K2Al2Sb3 (P21/c): theory against experiment

Volume
- calculated, r²SCAN+rVV10: 31.53 Å³/atom
- expt.: 31.62 Å³/atom (293 K, diffraction)